Calculated properties

crystal	symmetry	system	functional	remark	result	lab value
LiAlTiSe4	I-4	-	SevenNet-l3i5+D3(BJ) (machine-learned potential)	-	G_VRH 11.32 GPa; modulus of elasticity (Hill average) 30.05 GPa; second-order elastic constant C11 37.86 GPa; second-order elastic constant C12 18.89 GPa; second-order elastic constant C13 27.29 GPa; second-order elastic constant C33 42.94 GPa	-
trigonal B4N2PAs	P3m1	-	MACE-MPA-0 (machine-learned potential)	-	wavenumber of the lowest-lying optical phonon at the Brillouin zone centre (negative if imaginary) 121.5 cm-1	-
wurtz-stannite AgCd2GaS4	-	under uniaxial strain of -3.6% in the [001] direction	HSE12s	-	calculated E_g (direct) 2.470 eV	unstrained AgCd2GaS4 (Pmn21): band gap = 2.15 eV (300 K)
rhombohedral ScTi2AsO6	R3	-	MS0	-	average DOS within approximately ±0.2 eV of the Fermi level 0.310 states/eV per atom; spin polarization near E_F 99.90 %; maximum site-projected spin moment 1.117 Bohr magnetons	-
rhombohedral Hf4Mo3	R-3m	-	r2SCAN meta-GGA	-	second-order elastic constant C33 158.8 GPa; second-order elastic constant C44 52.90 GPa; polycrystalline Poisson's ratio ν (Hill average) 0.395; polycrystalline longitudinal elastic wave velocity v_l 3.855 km s⁻¹; transverse elastic wave velocity in the polycrystal 1.607 km s⁻¹; Debye temperature from elastic constants 203.5 K	-
rhombohedral CBrN	R3m	constrained to the CIN lattice	DFT-LDA	-	second-order elastic constant C33 52.97 GPa; second-order elastic constant C44 1.96 GPa; polycrystalline Poisson's ratio ν (Hill average) 0.173	-
tetragonal CoAl2	I4/mmm	-	DFT-LDA	-	average volume per atom 12 Å³ per atom	-
trigonal Au4Ga3P3	P3m1	-	r2SCAN meta-GGA	-	formation energy per atom 0.1 eV/atom	-
monoclinic MnVSe3	P2_1/m	+2.25% biaxial strain parallel to (001)	HSE12s	-	net magnetic moment μ 0.0 μB/atom	-
trigonal Hf3B2N	P-3m1	-	SCAN+rVV10	-	average DOS within approximately ±0.2 eV of the Fermi level 0.250 states/eV per atom	-
monoclinic FeGaI6	Cm	at 0.5 GPa	r2SCAN+D3(BJ)	-	maximum site-projected spin moment 3.679 Bohr magnetons	-
C20H20F6O4PS12	P-1	-	r2SCAN+D3(BJ)	-	wavenumber of the lowest-lying optical phonon at the Brillouin zone centre (negative if imaginary) 36.28 cm-1	-
Ga8Al4AsPSb10	Cm	-	r2SCAN meta-GGA	-	average DOS within approximately ±0.4 eV of the Fermi level 0.049 states/eV per atom	-
tetragonal LiIn5S4Se4	P-42m	under uniaxial strain of +2% in the [110] direction	r2SCAN meta-GGA	-	average volume per atom 27 Å³ per atom	-
trigonal ZnS (zinc sulfide)	P3m1	at 2 GPa	HSE06 hybrid DFT	-	calculated band gap 3.4 eV	ZnS (cubic, F-43m) at ambient pressure: band gap = 3.68 eV (298 K)
monoclinic ordered Sc3As2Se0.5S0.5	C2	-	vdW-DF3-opt1	-	average DOS within approximately ±0.4 eV of the Fermi level 0.347 states/eV per atom	-
tetragonal Ti2Nb2IrCu	P4/mmm	-	r2SCAN meta-GGA	-	formation energy per atom -0.3 eV/atom	-
rhombohedral KGaC2O6	R-3	-	HSE06 hybrid DFT	doubtful: it includes the strain energy of another functional's geometry	formation energy per atom -1.7 eV/atom	-
monoclinic ordered Mo0.75W0.25O3	Cm	+3% biaxial strain parallel to (001)	evGW@r2SCAN	-	calculated E_g (direct) 4.308 eV	-
CdSe	Fm-3m	+3.6% shear strain between [110] and [001]	PET-MAD-S 1.6 (machine-learned potential)	-	strain energy E_s 2.682 meV/atom; σ_shear 1.044 GPa	-
monoclinic C10H8As3O6V	C2	-	SCAN+rVV10	-	calculated E_g (direct) 1.946 eV	-
cubic Ta7Ni	Im-3m	(110) biaxial strain, ε_∥ = +2.25%, ε_⊥ = 0	EAM (force field)	-	strain energy E_s 19.72 meV/atom; mean in-plane normal stress in the tension-positive convention 7.741 GPa	-
FeTl3	P42/mnm	-	r2SCAN meta-GGA	-	theoretical density 11.11 g/cm³; mean nearest-neighbour (NN) spacing 2.752 angstrom; lattice constant a 7.069 angstrom; c 8.008 angstrom; average distance from the Tl site to the atoms in its nearest-neighbour shell 2.872 angstrom	-
tetragonal Pd3NiCu2	P4/mmm	-	GGA-PBEsol	without LO-TO splitting	highest phonon wavenumber at q = 0 (without LO–TO splitting) 229 cm-1	-
C4Cl4S3	P-1	-	r2SCAN+D3(BJ)	-	formation energy per atom 0.0 eV/atom	-
W2S3Te	-	sheet	r2SCAN meta-GGA	doubtful	E_vac − E_CBM 4.3 eV	-
tetragonal Sr2Ti2Sb2OF2	I4/mmm	+2.25% biaxial strain parallel to (001)	r2SCAN+SOC	-	average volume per atom 20 Å³ per atom	-
MgCdS2	P3m1	-	HSE06 hybrid DFT	-	formation energy per atom -1.2 eV/atom	-
tetragonal YIn2As3	I4/mmm	-	MS-B86bl	-	average DOS within approximately ±0.2 eV of the Fermi level 0.372 states/eV per atom	-
orthorhombic MoRu3Ni2	Amm2	uniaxial ε_[100] = +2%, ε_⊥ = 0	r2SCAN+rVV10	-	average DOS within approximately ±0.2 eV of the Fermi level 1.024 states/eV per atom; strain energy E_s 8.122 meV/atom; tension-positive uniaxial stress 9.991 GPa	-
rhombohedral Bi3Se4	R-3m	under uniaxial strain of -2% in the [0001] direction	r2SCAN+D3(BJ)	-	average volume per atom 29 Å³ per atom	unstrained Bi3Se4 (R-3m): volume = 29.67 Å³/atom (diffraction)
monoclinic ZrTi2PtSi4	Pm	+0.8% biaxial strain parallel to (001)	r2SCAN meta-GGA	-	average volume per atom 16 Å³ per atom	-